Simulation summary

* Pb2Sn4Se3Te3 (P2/m), -3.6% biaxial strain in the (001) plane: HSE calculated VBM–CBM gap 0.00 eV
* wurtzite CdTe (P63mc): DFT-LDA calculated VBM–CBM gap 0.49 eV; vs experimental value: CdTe (P63mc): band gap 1.47 eV (film, UV-Vis absorption)
* cubic Li3Bi (Fm-3m): DFT-LDA calculated VBM–CBM gap 0.46 eV; vs experimental value: band gap 0.7 eV (thermal gap)
* trigonal GaAlN₂ (P3m1, no. 156): HSE calculated VBM–CBM gap 3.85 eV
* rhombohedral Ga₃Al₂P₂As₃ (R3m, no. 160): PBE+D3(BJ) calculated VBM–CBM gap 0.91 eV
* orthorhombic GeSiO₄ (Cmmm, no. 65), +3% uniaxial strain along [100]: GW (G0W0@PBEsol) calculated VBM–CBM gap 5.53 eV
* trigonal InGa₃Se₂S₂ (P3m1, no. 156), -3% uniaxial strain along [1-100]: r2SCAN+D4 calculated VBM–CBM gap 1.55 eV
* trigonal InGaN₂ (P3m1, no. 156): GW (G0W0@PBE) calculated VBM–CBM gap 0.97 eV; vs experimental value: In0.5Ga0.5N (alloy, wurtzite, P63mc): band gap 1.75 eV (film, 295 K, optical absorption)
* monoclinic MoSeTe (Pm, no. 6), +1.6% biaxial strain in the (001) plane: HSE06@PBE calculated VBM–CBM gap 0.98 eV
* CdZn4S4Se (R3m), +1.5% biaxial strain in the (0001) plane: GGA-PBEsol calculated VBM–CBM gap 1.36 eV
* Sc4AlGaN6 (C2), on the lattice of Sc4AlInN6: DFT-LDA calculated VBM–CBM gap 0.72 eV
* orthorhombic InAl₂N₃ (Cmc2₁, no. 36): B3LYP calculated VBM–CBM gap 3.84 eV